Simulation summary

Within BLYP, Bi_Sn in PbSnSSe (R3m) (1 in 7) (remark: doubtful: it includes the strain energy of another functional's geometry) is found to have a substitution energy of 0.94 eV.
CsSnF3 (Pm-3m) was studied in PBEsol, where its lattice parameter a equals 4.706 Å, its ρ equals 4.918 g/cm3, its nearest-neighbor distance averaged over all atoms equals 2.548 Å and its average distance between Sn and its 6 nearest neighbours equals 2.353 Å.
A (110) film of ScN (about 10 Å thick, with Ta for the outermost Sc) was studied in LDA, where its near-Fermi-level density of states (DOS, window half-width ≈ 0.2 eV) equals 0.481 states/eV per atom.
Within PBE+D3(BJ), ordered Mg₀.₅Zn₀.₅O (Pmmn) is found to have a calculated direct band gap of 2.952 eV. In experiments on Mg0.5Zn0.5O (alloy, P63mc), the band gap is 4.5 eV (film).
Within PBE0@PBE, a (110)-oriented cubic GaN surface (8.0 Å film) is found to have a calculated direct band gap of 3.500 eV. Experiment gives bulk GaN (zincblende, F-43m) a band gap of 3.3 eV (0 K).
Si_As in In₃P₂As (Imm2) (11.1% Si) was studied in PBE+D4 (remark: doubtful), where its cell spin magnetic moment equals 0.221 μ_B and its largest atomic spin magnetic moment equals 0.060 μ_B.
Within RPBE, a (11-20)-oriented Ga₂AlN₃ surface (P3m1) (4.8 Å film) is found to have a calculated direct band gap of 1.387 eV. In experiments on Ga2AlN3 (alloy, P63mc), the band gap is 4.09 eV (film, photoluminescence peak).
A (001)-oriented slab of AgCu (about 9 Å thick) was studied in PBEsol, where its electron work function equals 4.57 eV.